First-principles data

Calculations on Sr2TaNbF14 in Pm (+1.5% biaxial strain in the (001) plane) with DFT (LDA) yield a calculated direct band gap of 4.859 eV.
With DFT-PBEsol, we obtain for CuRbS in I4/mmm, #139 (initial structure: I-4m2) a calculated direct band gap of 1.672 eV.
Calculations on GaClBrI in P21/m, #11 with HSE06+D3 yield a calculated direct band gap of 4.252 eV.
Calculations on Sn3TiSSe7 in P3m1, #156 with HSE06+D3(BJ) yield a calculated direct band gap of 0.959 eV and a hole conductivity effective mass (directional harmonic mean) of 0.675 mₑ.
Calculations on ordered Hf0.5Zr0.5O2 in Cmmm, #65 (external pressure of 12 GPa) with DFT-PBEsol yield a calculated direct band gap of 3.799 eV.
Calculations on ordered Cd0.75Hg0.25Te in P-43m, #215 with hybrid DFT (HSE06) yield a calculated direct band gap of 1.053 eV. Experimentally, Cd0.75Hg0.25Te (alloy, F-43m) has an optical gap of 1.15 eV (film, electrodeposited as x = 0.72, annealed at 300 C with Hg loss, optical absorption).
With DD-r2SCANH, we obtain for Li3H3As2 in Pm, #6 a calculated direct band gap of 3.277 eV.
With HISS, we obtain for ordered Sn0.125Ge0.625Si0.25 in Pmm2, #25 a calculated direct band gap of 1.167 eV.
Calculations on TlKS2 in P-6m2, #187 with TPSSh yield a calculated direct band gap of 2.548 eV.
With r2SCANh, we obtain for shcherbinaite (V2O5) ((100) plane strained biaxially by -3%) a calculated direct band gap of 3.203 eV. Experiment gives unstrained V2O5 (Pmmn) a smallest direct gap of 2.3 eV (powder, diffuse reflectance).
With SCAN, we obtain for ScInAl2N4 in R-3m (at 7.5 GPa) a calculated direct band gap of 2.781 eV.
Calculations on ordered Zn0.625Hg0.375S in P3m1, #156 with EV93 yield a calculated direct band gap of 0.946 eV.
Calculations on SrNa2GeI6 in R3, #146 (keeping the Na2SrSnI6 lattice) with hybrid DFT (HSE06) yield a calculated direct band gap of 3.808 eV.
With hybrid DFT (HSE06), we obtain for Ba2SeH2 in I4/mmm, #139 ((100) plane strained biaxially by -0.5%) a calculated direct band gap of 2.961 eV, an energy difference ΔE with respect to the unstrained lattice of 0.313 meV per atom and a mean in-plane stress σ_∥ (positive = tensile) of -0.421 GPa.
Calculations on TiHf2S3Se3 in R3, #146 with vdW-DF3-opt2 yield a calculated direct band gap of 0.732 eV.
With optB88-vdW, we obtain for Ag2MgSiO4 in C2/m a calculated direct band gap of 1.541 eV.
With r2SCAN+D3(BJ)-ATM, we obtain for RaSr2Se3 in P-3m1 a calculated direct band gap of 2.908 eV.
With MS0, we obtain for ordered Mo0.5W0.5O3 in P4/n, #85 a calculated direct band gap of 0.945 eV.
With hybrid DFT (HSE06), we obtain for CdAg2SiS3Se in Cm, #8 a calculated direct band gap of 2.003 eV.
With TASK, we obtain for TlLi2PO4 in I-42m, #121 (under uniaxial strain of -1.5% in the [100] direction, other dimensions fixed) a calculated direct band gap of 5.316 eV.
Calculations on RbHS in I4/m, #87 (keeping the CsHS lattice) with r2SCAN-L yield a calculated direct band gap of 3.330 eV.
Calculations on ZnHg2PbS4 in R3m, #160 with HISS+SOC yield a calculated direct band gap of 1.581 eV.
With HSE06+D3, we obtain for SeP2O6F2 in P-3 a calculated direct band gap of 5.291 eV.
With DD-r2SCANH, we obtain for SiSSe in C2/m, #12 ((001) plane strained biaxially by -4.5%) a calculated direct band gap of 4.452 eV.
Calculations on PbN3Cl in P21/m, #11 (uniaxial strain ε = +0.8% along [001]) with HISS yield a calculated direct band gap of 4.201 eV.
Calculations on dolomite-type BaB2SnO6 ((0001) plane strained biaxially by -0.5%) with HISS+SOC yield a calculated direct band gap of 7.103 eV.
With DFT (r2SCAN), we obtain for rhombohedral Bi2Se3 (uniaxial strain ε = -4.5% along [0001]) a calculated direct band gap of 0.359 eV. Measurements on unstrained Bi2Se3 (rhombohedral alpha, R-3m) find a band gap of 0.35 eV.
Calculations on Cd6S5Se in Pmm2 with r2SCAN+D4 yield a calculated direct band gap of 1.340 eV.
Calculations on BaSiN2 in I-42d, #122 with QSGW yield a calculated direct band gap of 4.366 eV. As measured, BaSiN2 (Cmce) has a band gap of 4.1 eV (powder, diffuse reflectance).
With DFT (r2SCAN), we obtain for ordered In0.5Al0.5N in Pmm2, #25 a calculated direct band gap of 1.310 eV. As measured, In0.5Al0.5N (alloy, wurtzite, P63mc) has an optical gap of 2.56 eV (film, sputtered on sapphire, degenerate n-type 10^20-10^21 cm-3, Burstein-Moss shifted).
Calculations on WZ InAs with hybrid DFT (HSE06) yield a calculated direct band gap of 0.438 eV. Experimentally, InAs (wurtzite, P63mc) has a band gap of 0.44 eV (nanostructure, 300 K, polarized photocurrent spectroscopy).
With hybrid DFT (HSE06), we obtain for Sn2MgS2Se in Immm, #71 a calculated direct band gap of 1.173 eV.